Computed values

Q: What does GFN1-xTB (tight binding) give for WSSe (space group P-6m2)?
A: The volume per atom is 17.9 Å³/atom.

Q: What does PBEsol give for zinc-blende InSb (space group F-43m)?
A: The volume per atom is 34.5 Å³/atom.
Experiment gives it a volume of 34.12 Å³/atom (diffraction).

Q: What does PET-MAD-S 1.6 (machine-learned potential) give for GeTaCSn (space group P3m1) (pressure: 6 GPa)?
A: The volume per atom is 17.8 Å³/atom.

Task: estimate the revPBE+D3(BJ) result for Si2N2O (space group Cmc21).
Answer: volume per atom 11.6 Å³/atom
Measurements on it find a volume of 11.82 Å³/atom (diffraction).

Q: What does PBE+D3(BJ) give for Se3As2S11 (space group P-1) (+0.8% uniaxial strain along [001])?
A: The volume per atom is 22.6 Å³/atom.

Q: What does PET-OMAD-S (machine-learned potential) give for TiMo3CN3 (space group P3m1)?
A: The volume per atom is 9.8 Å³/atom.

Q: What does PBE give for ordered VGe0.5Sn0.5 (space group R3m)?
A: The volume per atom is 19.6 Å³/atom.

Q: What does PBE give for Co7Cu3 (space group P3m1)?
A: The volume per atom is 11.2 Å³/atom.